First-principles data

Zr6Co2Cu (Immm) was studied in DFT-r2SCAN, where its volume per atom equals 19 Å³/atom. LiVTe2 (C2/m) was studied in DFT-r2SCAN, where its volume per atom equals 23 Å³/atom. Within DFT-r2SCAN, ZrAu2Zn2 (Cmcm) is found to have a volume per atom of 17 Å³/atom. CrTiVS4 (Cm) was studied in DFT-r2SCAN, where its volume per atom equals 17 Å³/atom. La5YIn3 (P63/mcm) was studied in DFT-r2SCAN, where its volume per atom equals 32 Å³/atom. Ba3P2Se8 (P-3m1) was studied in r²SCAN+rVV10, where its volume per atom equals 29 Å³/atom. C5H6N10O (P-1) was studied in r²SCAN+rVV10, where its volume per atom equals 9 Å³/atom. In the lab, it shows a volume of 9.53 Å³/atom (170 K, diffraction). Within r²SCAN+rVV10, C18H14CuN8O8S2 (P-1) is found to have a volume per atom of 10 Å³/atom. Sr3RhSn3 (C2/m) was studied in DFT-r2SCAN, where its volume per atom equals 30 Å³/atom. CuMg2Nb2O8 (C2/c) was studied in r²SCAN+U, where its volume per atom equals 11 Å³/atom. Ba6MgIn (I4/mmm) was studied in DFT-r2SCAN, where its volume per atom equals 54 Å³/atom. Within DFT-r2SCAN, TaNi9Si2 (P4/mmm) is found to have a volume per atom of 11 Å³/atom.